{"formula": "MgVAsO6", "sg": "Cm", "case": "+1.5% uniaxial strain along [001]", "xc": "LDA", "calculated minimum direct band gap [eV]": 2.059}
{"formula": "monoclinic KInP₂S₇", "sg": "#5", "case": "biaxially strained by -3% in the (010) plane", "xc": "HSE06@PBE", "calculated minimum direct band gap [eV]": 3.132}
{"formula": "orthorhombic lithium metasilicate", "sg": "#36", "case": "biaxially strained by -1.6% in the (100) plane", "xc": "HSE06@PBE", "calculated minimum direct band gap [eV]": 7.827}
{"formula": "monoclinic YScSi₂O₇", "sg": "#5", "xc": "PBE", "calculated minimum direct band gap [eV]": 4.821}
{"formula": "orthorhombic ordered Ga₀.₅Al₀.₅As₀.₂₅P₀.₇₅", "sg": "#42", "case": "uniaxial strain ε = +1% along [010]", "xc": "GW (G0W0 from PBE)", "calculated minimum direct band gap [eV]": 2.109}
{"formula": "PbTiBr₆", "case": "free-standing 2D crystal, +3.2% uniaxial strain along the shortest lattice vector, other dimensions fixed", "xc": "HSE06", "calculated minimum direct band gap [eV]": 2.425}
{"formula": "yellow thallium iodide", "measured": "band gap = 2.79 eV", "xc": "rSCAN", "calculated minimum direct band gap [eV]": 2.372}
{"formula": "beta-indium monoselenide", "measured": "band gap = 1.27 eV (300 K, optical absorption)", "xc": "LAK", "calculated minimum direct band gap [eV]": 1.187}